Computed values

We ran r2SCAN on Fe₄LaSrO₇ in C2 and found that its net magnetic moment is 0.00 μB/atom. We ran PBE+U on WNi₆Ba₄O₁₆ in I4̄m2 and found that its net magnetic moment is 0.22 μB/atom. We ran PBE on MnMg₄O₅ in R3̄m and found that its net magnetic moment is 0.50 μB/atom. When Ni is calculated with PBE, the net magnetic moment is 0.63 μB/atom. Experiment gives Ni (Fm-3m) a saturation moment per atom of 0.6 μB (fcc). When Ru₂SrBaO₆ in Imm2 (+2.4% equibiaxial strain in (001)) is calculated with TPSS, the net magnetic moment is 0.40 μB/atom. When VMoS₃Se in P3m1 (under uniaxial strain of +0.75% in the [11̄00] direction) is calculated with PBE+D3(BJ), the net magnetic moment is 0.14 μB/atom. We ran SCAN on antiperovskite Co₃MgC in Pm3̄m and found that its net magnetic moment is 0.74 μB/atom. We ran LDA (VWN)+U on NiCoF₄ in Cmmm and found that its net magnetic moment is 0.17 μB/atom. When rhombohedral FeF₃ is calculated with r2SCAN (remark: not the ground state), the net magnetic moment is 1.25 μB/atom. We ran r2SCAN on VWO₄ in Cmmm (AFM stacking of FM (010) layers) and found that its net magnetic moment is 0.00 μB/atom. We ran PBE on HgCo₂Ca₅ in I4/mcm and found that its net magnetic moment is 0.25 μB/atom. When stannite SnMnCu₂S₄ (under biaxial strain of +1.5% in the (100) plane, other dimensions fixed) is calculated with PBE, the net magnetic moment is 0.62 μB/atom. Experiment gives unstrained SnMnCu2S4 (I-42m) a saturation moment per atom of 0.5875 μB (in a saturating field, 1.4 K, vibrating-sample magnetometry). When MnCdO₂ in C2/m (under uniaxial strain of +1.6% in the [100] direction) is calculated with WC, the net magnetic moment is 0.00 μB/atom. We ran SCAN on MnSe in I-4m2 (+1% biaxial strain in the (110) plane) and found that its net magnetic moment is 0.00 μB/atom. When Co3Ag3Sn2 in R3m (spins ferromagnetic) is calculated with LDA, the net magnetic moment is 0.47 μB/atom. When TaFeBa₂O₆ in P4/mmm is calculated with LDA+U, the net magnetic moment is 0.49 μB/atom.